Computed values

compound & theory & theoretical band gap [eV] & experiment \\
\hline
rhombohedral CdTiO$_{3}$ & PW91 & 3.0 & CdTiO3 (R-3): band gap = 4.0 eV (film, 151.04 nm, UV-Vis transmission) \\